Computed values

chromium gold selenide (CrAuSe4) (space group P2/m)
functional: GGA-PBEsol
mean atomic volume: 21.3 Å³/atom

V7Re (space group I4/mmm)
functional: GGA-PBEsol
mean atomic volume: 13.1 Å³/atom

WCo2Ni (space group P4/mmm)
functional: SOGGA
mean atomic volume: 11.2 Å³/atom

lutetium scandium gold oxide (LuScAu2O6) (space group P2/m), (100) in-plane biaxial strain of +4.5%
functional: mBEEF
mean atomic volume: 14.4 Å³/atom

barium gallium oxide (Ba3GaO5) (space group I4/mcm)
functional: MACE-MPA-0 (machine-learned potential)
mean atomic volume: 18.1 Å³/atom

PdSeO3 (space group P21/m), -1.6% biaxial strain in the (001) plane
functional: r2SCAN+rVV10
mean atomic volume: 14.8 Å³/atom
observed: unstrained PdSeO3 (P21/m): volume = 15.14 Å³/atom (193 K, diffraction)

In2Ga2N3As (space group Pm)
functional: PET-OMAD-S (machine-learned potential)
mean atomic volume: 15.7 Å³/atom

HgBe3S3Se (space group R3m), uniaxial strain ∥ [11-20]: +1%
functional: r²SCAN
mean atomic volume: 17.7 Å³/atom